tetragonal ordered Zr0.2Ti0.8N [I4/m], (001) slab, 8.6 Å thick film | PW91 (remark: doubtful: it includes the strain energy of another functional's geometry) | specific surface energy 1.32 J m-2
monoclinic KAg3Se2 [C2/m] | GGA-PBE | volume per atom 24.9 Å³ per atom [observed: volume 23.98 Å³/atom (diffraction)]
orthorhombic WMo2VS8 [Pmm2], As_S (next to 1 Mo and 2 W), dopant: As, 6.25% | GFN1-xTB (tight binding) | mean density of states in a window of roughly ±0.4 eV centred on EF 0.605 states/eV per atom
tetragonal ThGeSe [I4/mmm] | r²SCAN | mean density of states in a window of roughly ±0.4 eV centred on EF 0.187 states/eV per atom